Calculated properties

Task: estimate the G0W0@r2SCAN result for CsYCdSe3 (space group Cmcm) (on the r2SCAN+rVV10 structure).
Answer: calculated bandgap energy 3.74 eV
When it is measured, the optical gap is 2.54 eV (for light along the 11.1 Å axis, at an unstated temperature, by optical absorption, on a single crystal).

Task: estimate the HSE06+D3 result for 1T-zirconium disulfide (space group P-3m1, no. 164).
Answer: cell volume per atom 21.4 Å3/atom

Task: estimate the BLYP result for Ca10Ge16B6O51 (space group Pba2).
Answer: calculated minimum direct energy gap 2.78 eV

Q: What does SCAN give for double perovskite tricalcium tungstate?
A: The a-axis lattice constant is 5.513 Å, the b lattice parameter is 5.797 Å, the lattice parameter c is 9.678 Å and the lattice angle β is 124.55 deg.
Experiment gives it a = 5.54, b = 5.79 Å (powder XRD, on the paper's own axes).

Task: estimate the r2SCAN0 result for orthorhombic Ag8SnSe6 (remark: it relaxed far from the starting structure).
Answer: a-axis lattice constant 8.004 Å, b lattice parameter 7.869 Å and lattice parameter c 11.098 Å
In the lab, it shows a = 11.07 Å (β', 298 K, on the paper's own axes).

Q: What does HSE06+D3 give for skutterudite cobalt triarsenide?
A: The compression modulus is 140 GPa.
Measurements on it find a bulk modulus of 101 GPa (skutterudite).

Task: estimate the HSE06 with spin-orbit coupling result for rhombohedral thallium bismuth telluride (TlBiTe2) (space group R-3m, no. 166) (on the r2SCAN+rVV10 structure).
Answer: calculated bandgap energy 0.00 eV

Q: What does r2SCAN+D4 give for BaLa2In2S7 (space group Pbam)?
A: The cell volume per atom is 24.6 Å3/atom.

Q: What does PBEsol give for marcasite FeTe2 (space group Pnnm)?
A: The cell volume per atom is 20.4 Å3/atom.
Experimentally, FeTe2 (Pnnm) has a volume of 21.44 Å³/atom (diffraction).

Q: What does r2SCAN+D3 give for gamma-lithium aluminate?
A: The calculated minimum direct energy gap is 5.58 eV.

Q: What does optB88-vdW give for tetragonal Hf2Au (space group I4/mmm, no. 139)?
A: The formation enthalpy is -0.46 eV/atom.

Task: estimate the r2SCAN+rVV10 result for FeSi-type chromium monosilicide.
Answer: formation enthalpy -0.19 eV/atom
In the lab, CrSi (P213) shows a formation enthalpy of -15 kcal/mol, or -0.325 eV/atom (298 K).